When a (111)-oriented strontium hydride surface (space group Fm-3m) (t_film = 10.2 Å) is calculated with DFT-PBE, the ionization potential is 4.17 eV.
When an ultrathin sheet of ordered TiSTe0.75Se0.25 is calculated with DFT-PBEsol (remark: doubtful), the work function is 5.15 eV.
When a (11-20)-oriented ordered Mg0.5Zn0.5S0.75Se0.25 surface (space group P3m1) (t_film = 9.8 Å) is calculated with DFT-PBEsol, the electron affinity is 3.45 eV.
We ran DFT-PBE on NbZrN2 (space group P-6m2) (remark: doubtful: it includes the strain energy of another functional's geometry) and found that its energy of formation is -1.59 eV per atom.
We ran DFT-PBE on Ba2SrZr3O9 (space group P-3m1) and found that its energy of formation is -3.29 eV per atom.
We ran DFT-PBEsol on a (010)-oriented ordered In0.6Al0.2Ga0.2As surface (space group Cm) (t_film = 6.3 Å) and found that its mean distance to the nearest neighbour is 2.510 Å, its distance between the film's outermost nuclei is 4.791 Å and its shortest distance between two atoms is 2.424 Å.
When ordered TaSnS3Te0.5Se0.5 (space group P3m1) is calculated with DFT-r2SCAN (remark: doubtful: it includes the strain energy of another functional's geometry), the energy of formation is -0.67 eV per atom.
In experiments on SiP2 (Pbam), the optical gap is 1.89 eV (300 K, optical absorption). We ran r2SCAN+D3(BJ) on o-silicon diphosphide (space group Pbam) and found that its theoretical band gap is 1.36 eV.
When the (010) surface of SnGeO4 (space group Cmmm) (13.1 Å film) is calculated with DFT-PBEsol, the electron affinity is 6.50 eV.
As measured, ZrN (Fm-3m) has a band gap of 0 eV (NaCl type, a metal, no gap). When rock-salt ZrN (space group Fm-3m) is calculated with PW91, the theoretical band gap is 0.00 eV.
We ran DFT-PBEsol on Ta substituting for Sn in SnGe (space group R-3m) (1 in 14) (remark: doubtful) and found that its density of states within about 0.4 eV of the Fermi level is 0.237 states/eV per atom.
We ran DFT-r2SCAN on a rhodium atom occupying a palladium lattice site (Rh_{Pd}) in pyrite palladium diselenide (1 out of 8) and found that its density of states within about 0.4 eV of the Fermi level is 0.539 states/eV per atom.